DFT results

formula & space group & case & method & average volume per atom [A^3/atom] & expt. \\
\hline
breithauptite (NiSb) & P63/mmc & - & PBEsol & 16.8 & volume 17.28 Å³/atom (diffraction) \\
bcc tungsten & - & - & LAK & 16.5 & volume 15.85 Å³/atom (298 K, diffraction) \\
TiWVC & P63mc & - & LDA & 12.5 & - \\
B1 barium sulphide & - & -2.4% equibiaxial strain in (110) & PBEsol & 30.9 & unstrained BaS (Fm-3m): volume 32.58 Å³/atom (diffraction) \\
In2GaN3 & P-3m1 & - & MACE-MPA-0 (machine-learned potential) & 11.9 & - \\
xenotime YPO4 & I41/amd & - & PW91 & 12.2 & volume 11.94 Å³/atom (diffraction) \\
rock-salt BaSe & Fm-3m & - & rev-vdW-DF2 & 35.9 & volume 35.94 Å³/atom (diffraction) \\
Mg$_{2}$N$_{2}$Zn & P$\bar{3}$m1 & - & PET-OMat-S (machine-learned potential) & 11.6 & - \\
2H-tin(IV) sulfide & P$\bar{3}$m1 & - & r2SCAN+D3(BJ) & 22.9 & - \\
calcium fluoride & Fm$\bar{3}$m & -1% equibiaxial strain in (001) & PET-MAD-S 1.6 (machine-learned potential) & 13.3 & unstrained CaF2 (Fm-3m): volume 13.58 Å³/atom (diffraction) \\
ordered AlSb$_{0.5}$As$_{0.5}$ & P$\bar{4}$m2 & - & PET-OMAD-S (machine-learned potential) & 25.9 & - \\
L1₁-ordered CuPt & - & +1% equibiaxial strain in (0001) & PBEsol & 13.6 & - \\
ordered Cd$_{0.5}$Zn$_{0.5}$S & P$\bar{4}$m2 & - & PET-OMat-S (machine-learned potential) & 23.0 & - \\
rutile-type silicon dioxide & - & external pressure of 2 GPa & PET-OMat-S+D3(BJ) (machine-learned potential) & 7.8 & SiO2 (P42/mnm) at ambient pressure: volume 7.77 Å³/atom (300 K, diffraction) \\
HgAlGaS4 & I-4 & - & PET-OMAD-S (machine-learned potential) & 22.1 & - \\
γ-TiAl & P4/mmm & -1.6% uniaxial strain along [110] & LDA & 15.3 & - \\
w-boron nitride & - & -0.8% equibiaxial strain in (11$\bar{2}$0) & GFN1-xTB (tight binding) & 5.8 & unstrained BN (F-43m): volume 5.91 Å³/atom (diffraction) \\
4H-elemental silver & P6$_{3}$/mmc & -3% equibiaxial strain in (0001) & PBEsol & 16.0 & unstrained Ag (P63/mmc): volume 18.04 Å³/atom (diffraction) \\
beta-AgI & P63mc & - & PW91 & 35.9 & volume 34.03 Å³/atom (diffraction) \\
Tc & Fm-3m & - & PBEsol & 14.1 & Tc (P63/mmc): volume 14.30 Å³/atom (diffraction) \\
Cu$_{2}$GeLi & Fm$\bar{3}$m & - & AM05 & 12.2 & volume 12.78 Å³/atom (diffraction) \\
MgCdSe2 & R3m & - & PET-OMAD-S (machine-learned potential) & 27.2 & - \\
rock-salt strontium sulphide & Fm$\bar{3}$m & - & r2SCAN & 27.7 & volume 27.26 Å³/atom (diffraction) \\
InPd & Pm$\bar{3}$m & - & PBEsol & 17.1 & - \\